With DD-r2SCANH, we obtain for CdZnSSe (Pm, monoclinic) a computed E$_g$ of 2.50 eV. When Cd0.5Zn0.5S0.5Se0.5 (wurtzite, P63mc) is measured, the band gap is 2.45 eV (film, 300 K, optical transmission).
Calculations on RbCdLaF$_6$ (P312, trigonal) with r2SCANh yield a computed E$_g$ of 6.77 eV.
With hybrid DFT (HSE06), we obtain for La$_2$AsTe (R-3m, rhombohedral) ((11-20) biaxial strain, ε = -1%) a computed E$_g$ of 0.00 eV.
Calculations on yttrium indium oxide (Pnma, orthorhombic) ((010) biaxial strain, ε = +0.8%) with DFT (LDA) yield a computed E$_g$ of 2.61 eV. Experimentally, unstrained YInO3 (P63cm) has a band gap of 3.8 eV (powder, diffuse reflectance edge).
With evGW0@PBEsol, we obtain for BaSeI (Immm, orthorhombic) a computed E$_g$ of 3.93 eV.
Calculations on ZnCuO2 (P4/mmm) with HSE06+D3(BJ) yield a computed E$_g$ of 0.00 eV.
Calculations on Mg$_2$KInS$_4$ (I-42m, tetragonal) with LDA+SOC yield a computed E$_g$ of 2.10 eV.
With DFT (LDA), we obtain for TiNi$_2$Al$_3$ (P-3m1, trigonal) (keeping the CoNi$_2$Al$_3$ lattice) a computed E$_g$ of 0.00 eV.
With hybrid DFT (HSE06), we obtain for Sc$_2$Mn$_2$Ni$_3$Rh (Fmmm, orthorhombic) (remark: doubtful: the cell isn't fully relaxed) a computed E$_g$ of 0.00 eV.
With hybrid DFT (HSE06), we obtain for Cu3Au-type NbIr$_3$ (+3% [111] uniaxial strain) a computed E$_g$ of 0.00 eV.
Calculations on WVRh$_6$ (P-6m2, hexagonal) with DFT (r2SCAN) yield a computed E$_g$ of 0.00 eV.
Calculations on HgAl$_4$As$_4$S (R3m, rhombohedral) (keeping the HgGa$_4$As$_4$S lattice) with DFT (r2SCAN) yield a computed E$_g$ of 1.63 eV.
With DFT (PBEsol), we obtain for Al$_2$SSe$_2$ (C2/m, monoclinic) a computed E$_g$ of 1.06 eV.
Calculations on Cd$_2$Mg$_5$Se$_7$ (R3m, rhombohedral) with DFT (r2SCAN) yield a computed E$_g$ of 2.17 eV.
With hybrid DFT (HSE06), we obtain for KTaO3 (Pm-3m) (+3.6% shear strain between [001] and [110]) a computed E$_g$ of 3.43 eV. In the lab, KTaO3 (Pm-3m) shows a band gap of 3.5 eV (n-type).
Calculations on Ba$_2$HgO$_2$Br$_2$ (C2/m, monoclinic) (+1.2% [001] uniaxial strain) with DSH yield a computed E$_g$ of 6.23 eV.
With hybrid DFT (HSE06), we obtain for Cs$_2$AuCl (P4/mmm, tetragonal) a computed E$_g$ of 2.55 eV.
With HSEsol, we obtain for In$_4$NP$_3$ (R3m, rhombohedral) ((0001) biaxial strain, ε = +3%) a computed E$_g$ of 0.00 eV.
Calculations on Ga$_3$AlSeS$_5$ (Cm, monoclinic) with HISS yield a computed E$_g$ of 2.45 eV.
With PBEsol+SOC, we obtain for Nb$_3$Cu$_2$ (I4/mmm, tetragonal) (under 4 GPa) a computed E$_g$ of 0.00 eV.
With HSE12+SOC, we obtain for Y2S3 (R-3) (on the lattice of Sc2S3) a computed E$_g$ of 2.93 eV. In the lab, unstrained Y2S3 (monoclinic, P21/m) shows a band gap of 2.58 eV.
With HSE12s+SOC, we obtain for K$_2$PtS$_2$ (Immm, orthorhombic) a computed E$_g$ of 2.53 eV.
With LDA+U, we obtain for AgCuAl$_2$O$_4$ (P-6m2, hexagonal) ((0001) biaxial strain, ε = -3.6%) a computed E$_g$ of 1.97 eV.
Calculations on NaScRuH$_6$ (F-43m, cubic) with DD-RSH-CAM+SOC yield a computed E$_g$ of 4.59 eV.